crystal; space group; case; theory; remark; result; experimental value
PuSb; Fm-3m; +2.25% biaxial strain parallel to (001), zero out-of-plane strain; DFT (r2SCAN); -; "density of electronic states g(E) within roughly 0.2 eV on either side of the Fermi level 1.356 states/eV per atom; avg. Fermi velocity v_F 1.525 10⁵ m/s; spin polarisation in the vicinity of the Fermi level 97.77 %; maximum spin magnetic moment on a single atom 4.956 Bohr magnetons; elastic strain energy -10.62 meV/atom; mean biaxial stress (tension positive) 2.890 GPa"; PuSb (Fm-3m): ordered moment 0.75 μB (for Pu, at a low temperature, by neutron diffraction, on a single crystal)
Sn3Ge2; Cm; +3.6% shear strain between [100] and [010]; TM; -; density of electronic states g(E) within roughly 0.2 eV on either side of the Fermi level 0.435 states/eV per atom; -
Fe2CoPd3Ni2; R3m; -; DFT (r2SCAN); -; "density of electronic states g(E) within roughly 0.2 eV on either side of the Fermi level 0.926 states/eV per atom; spin polarisation in the vicinity of the Fermi level -66.60 %; maximum spin magnetic moment on a single atom 3.141 Bohr magnetons"; -
Fe4AlSi3; P4/mmm; -2.4% isotropic strain within the (100) plane; WC; -; density of electronic states g(E) within roughly 0.2 eV on either side of the Fermi level 0.408 states/eV per atom; -
NiCuPt; Imma; pressurized to 4.5 GPa; DFT (PBEsol); -; "density of electronic states g(E) within roughly 0.2 eV on either side of the Fermi level 1.228 states/eV per atom; spin polarisation in the vicinity of the Fermi level -55.97 %; maximum spin magnetic moment on a single atom 0.461 Bohr magnetons"; -
NbMo2Se4Te2; P-6m2; -; TM; -; "density of electronic states g(E) within roughly 0.2 eV on either side of the Fermi level 0.386 states/eV per atom; spin polarisation in the vicinity of the Fermi level -1.32 %; maximum spin magnetic moment on a single atom 0.291 Bohr magnetons"; -
Ru3Ni7; C2/m; -; DFT (r2SCAN); -; "density of electronic states g(E) within roughly 0.2 eV on either side of the Fermi level 0.866 states/eV per atom; spin polarisation in the vicinity of the Fermi level -18.41 %; maximum spin magnetic moment on a single atom 1.779 Bohr magnetons"; -
LaAu2Si2; P4/nmm; -; PBEsol+U; -; density of electronic states g(E) within roughly 0.2 eV on either side of the Fermi level 0.295 states/eV per atom; -
TiAuNiGa; F-43m; lattice fixed to that of TiPdNiGa; DFT (r2SCAN); -; "density of electronic states g(E) within roughly 0.2 eV on either side of the Fermi level 0.543 states/eV per atom; avg. Fermi velocity v_F 4.311 10⁵ m/s; maximum spin magnetic moment on a single atom 0.000 Bohr magnetons"; -
CaCu2O3; Cmmm; -; DFT-LDA; -; density of electronic states g(E) within roughly 0.2 eV on either side of the Fermi level 0.320 states/eV per atom; -
HfMoW2Si4; Pmmm; -; DFT (PBEsol); -; density of electronic states g(E) within roughly 0.2 eV on either side of the Fermi level 0.556 states/eV per atom; -
SrIr2P2; I4/mmm; -1.5% [110] uniaxial strain; optB88-vdW; -; density of electronic states g(E) within roughly 0.2 eV on either side of the Fermi level 0.398 states/eV per atom; -
Ni3S4; R-3m; -; vdW-DF2; -; density of electronic states g(E) within roughly 0.2 eV on either side of the Fermi level 0.525 states/eV per atom; -
Sr2Zn3Ga4Si; P-4m2; +1.6% isotropic strain within the (001) plane; DFT (r2SCAN); doubtful; "density of electronic states g(E) within roughly 0.2 eV on either side of the Fermi level 0.257 states/eV per atom; elastic strain energy 3.006 meV/atom"; -
IrNiCuAl; Pmmm; -; DFT-LDA; -; "density of electronic states g(E) within roughly 0.2 eV on either side of the Fermi level 0.797 states/eV per atom; avg. Fermi velocity v_F 3.101 10⁵ m/s"; -
NiIr2Cu3; Pmmm; -; DFT-LDA; -; density of electronic states g(E) within roughly 0.2 eV on either side of the Fermi level 0.930 states/eV per atom; -
PbGeSi; P-3m1; lattice fixed to that of SnGeSi; rMS-RPBEl; -; density of electronic states g(E) within roughly 0.2 eV on either side of the Fermi level 0.363 states/eV per atom; -
Sc4ZrAg; P4/mmm; -; optB88-vdW; -; density of electronic states g(E) within roughly 0.2 eV on either side of the Fermi level 1.554 states/eV per atom; -
ε-Ag3Sn; Pmmn; +2% biaxial strain in the (100) plane, other dimensions held; DFT (PBEsol); -; "density of electronic states g(E) within roughly 0.2 eV on either side of the Fermi level 0.291 states/eV per atom; elastic strain energy 9.139 meV/atom; mean biaxial stress (tension positive) 3.767 GPa"; -
Fe3Pb; P63/mmc; -; DFT (r2SCAN); -; "density of electronic states g(E) within roughly 0.2 eV on either side of the Fermi level 0.575 states/eV per atom; spin polarisation in the vicinity of the Fermi level -42.14 %; maximum spin magnetic moment on a single atom 2.827 Bohr magnetons"; -
Lu2Mo2C3; C2/m; +0.75% isotropic strain within the (001) plane; OFR2; -; density of electronic states g(E) within roughly 0.2 eV on either side of the Fermi level 0.320 states/eV per atom; -
cubic Laves phase LaAl2; Fd-3m; -; revTPSS; -; density of electronic states g(E) within roughly 0.2 eV on either side of the Fermi level 0.638 states/eV per atom; -
Hf4FeCu3; Pmmm; -; mBEEF; -; density of electronic states g(E) within roughly 0.2 eV on either side of the Fermi level 0.886 states/eV per atom; -
LiO; P63/mmc; hexagonal wurtzite as starting point; LDA (VWN); -; density of electronic states g(E) within roughly 0.2 eV on either side of the Fermi level 1.159 states/eV per atom; -
Y3Co2In4; P-6; -; r2SCAN+rVV10; -; density of electronic states g(E) within roughly 0.2 eV on either side of the Fermi level 0.764 states/eV per atom; -
TiMo2S2Se4; P3m1; -3% [1-100] uniaxial strain; DFT-LDA; -; density of electronic states g(E) within roughly 0.2 eV on either side of the Fermi level 0.227 states/eV per atom; -
Mn5CoNi; R3m; +1% isotropic strain within the (0001) plane; hybrid DFT (HSE06); -; "density of electronic states g(E) within roughly 0.2 eV on either side of the Fermi level 0.776 states/eV per atom; elastic strain energy 3.789 meV/atom; mean biaxial stress (tension positive) 6.224 GPa"; -
rocksalt TaC; Fm-3m; -0.8% isotropic strain within the (001) plane; WC; -; "density of electronic states g(E) within roughly 0.2 eV on either side of the Fermi level 0.308 states/eV per atom; avg. Fermi velocity v_F 9.709 10⁵ m/s"; -
SrAuSn2; Cmcm; -; MS-PBEl; -; density of electronic states g(E) within roughly 0.2 eV on either side of the Fermi level 0.341 states/eV per atom; -
MoMn3Te4; P-43m; -; rSCAN; doubtful; "density of electronic states g(E) within roughly 0.2 eV on either side of the Fermi level 0.677 states/eV per atom; spin polarisation in the vicinity of the Fermi level -99.99 %; maximum spin magnetic moment on a single atom 4.124 Bohr magnetons"; -
Hf2TaS5Te; Cm; -; r2SCAN+D3(BJ); -; density of electronic states g(E) within roughly 0.2 eV on either side of the Fermi level 0.315 states/eV per atom; -
Sc5RhAg4; P4/mmm; -; DFT (PBEsol); -; density of electronic states g(E) within roughly 0.2 eV on either side of the Fermi level 0.855 states/eV per atom; -